At the PET-OMat-S+D3(BJ) (machine-learned potential) level, CrI2 in P21 shows a cell volume per atom of 31.8 Å³/atom. When CrI2 (Cmc21) is measured, the volume is 33.43 Å³/atom (diffraction).

At the GLLB-SC level, SnF2Br2 in Cmmm (+1.2% biaxial strain in the (010) plane) shows an electron effective mass m* of 0.48 mₑ.

At the PET-OMat-S (machine-learned potential) level, YCoPb5 in No. 123 (remark: without LO-TO splitting) shows a top zone-centre optical mode of 120 cm-1.

According to HSE06 hybrid DFT, VNb2TaO8 in No. 35 (-1.5% (001) biaxial strain) has a maximum site-projected spin moment of 2.462 μ_B.

According to GFN1-xTB (tight binding), WMo3S8 in No. 44 (-0.75% (010) biaxial strain) (remark: doubtful: it relaxed to a cell whose proportions differ from the given one's by over 8%) has an energy relative to the unstrained structure of 1.248 meV per atom and a ⟨σ∥⟩ (tension positive) of -1.538 GPa.

At the DFT (PBEsol) level, IrS2 in No. 58 shows a cell volume per atom of 16.3 Å³/atom. Experimentally, IrS2 (Pnma) has a volume of 16.54 Å³/atom (diffraction).

At the DFT (PBEsol) level, Zn2Sc3AlO8 in No. 166 (-1% (0001) biaxial strain) shows a calculated lowest direct bandgap of 3.317 eV.

According to DFT-LDA, a sheet of VS2 (+3% uniaxial strain in its plane, at right angles to a shortest lattice vector) has a lowest ω_opt(Γ) (< 0 if imaginary) of 247.3 cm-1.

At the MACE-MPA-0 (machine-learned potential) level, LiHTaNbO6 in R3 (remark: without LO-TO splitting) shows a top zone-centre optical mode of 1347 cm-1.

According to DFT (PBEsol), GeTeO4 in No. 65 (remark: without LO-TO splitting) has a top zone-centre optical mode of 684 cm-1.

At the PET-MAD-S 1.6 (machine-learned potential) level, Mg2MoN2Cl in No. 187 shows a formation energy from the elements of -0.88 eV per atom.

At the DFT (PBEsol) level, Ta4WC5 in No. 12 shows a formation energy from the elements of -0.51 eV per atom.

At the EAM (force field) level, Mo2Co in No. 225 (under an applied pressure of 10 GPa) shows a cell volume per atom of 16.1 Å³/atom.

According to HSE06@PBE, InGaS3 in No. 148 has a calculated energy band gap of 1.08 eV. Experiment gives InGaS3 (P61) a band gap of 2.73 eV (imaging spectroscopic ellipsometry).

At the PBE0@PBE level, In3GaTeSe3 in Pm (-2.25% biaxial strain in the (001) plane) shows a calculated lowest direct bandgap of 2.006 eV.

At the r2SCAN meta-GGA level, TaVW2S8 in No. 25 shows a net magnetic moment μ of 0.15 μB per atom.